Computed values

GW (G0W0 from PBEsol) predicts that CaCdF4 (space group P4/mmm, tetragonal) (-1.6% biaxial strain in the (100) plane) has a calculated bandgap energy of 7.04 eV.

PBE0 predicts that AlGaN4Y2 (space group P2/m, monoclinic) has a calculated bandgap energy of 2.90 eV.

Measurements on GeSe (Pnma) find a band gap of 1.08 eV (indirect). vdW-DF-cx gives germanium selenide (space group Ibam, orthorhombic) a calculated bandgap energy of 0.00 eV.

GGA-PBE predicts that IrMn (space group P4/mmm, tetragonal) has a calculated bandgap energy of 0.00 eV.

GGA-PBEsol gives TaTi3Si4 (space group Pmmm) (+3% uniaxial strain along [100], other dimensions held) a calculated bandgap energy of 0.00 eV.

GGA-PBEsol predicts that monoclinic aluminum niobate (space group C2/m, monoclinic) (-1% uniaxial strain along [001]) has a calculated bandgap energy of 3.59 eV.

LDA gives MoS8VW2 (space group Pmm2, orthorhombic) a calculated bandgap energy of 0.00 eV.

Measurements on unstrained Nb2N (phase not stated) find a band gap of 0 eV (a metal, no gap). WC gives beta-diniobium nitride (-3.6% biaxial strain in the (0001) plane, other dimensions held) a calculated bandgap energy of 0.00 eV.

SCAN predicts that C8Mo3Si5 (space group P3m1, trigonal) has a calculated bandgap energy of 0.00 eV.

PBE0 gives Hg2Te3Zn (space group I-4m2, tetragonal) a calculated bandgap energy of 0.94 eV.

r²SCAN predicts that TaVCN (space group P31m) (+0.75% uniaxial strain along [11-20]) has a calculated bandgap energy of 0.00 eV.

GGA-PBEsol gives H8Li2TiZn (space group P-1, triclinic) (+1.5% uniaxial strain along [001]) a calculated bandgap energy of 1.14 eV.

Experiment gives SSeW (P3m1) an optical gap of 1.89 eV (film, 1 layer, 4 K, reflectance contrast and photoluminescence). HSE predicts that 2H-SSeW has a calculated bandgap energy of 1.30 eV.

WC gives FePb2Si2Ta (space group C2/m, monoclinic) a calculated bandgap energy of 0.00 eV.

HSE06@PBE predicts that AgLi5Te3 (space group P-62m, hexagonal) has a calculated bandgap energy of 0.83 eV.

HSE06@PBE gives As2Ga5P2Sb (space group Cm, monoclinic) (+1% biaxial strain in the (001) plane) a calculated bandgap energy of 1.24 eV.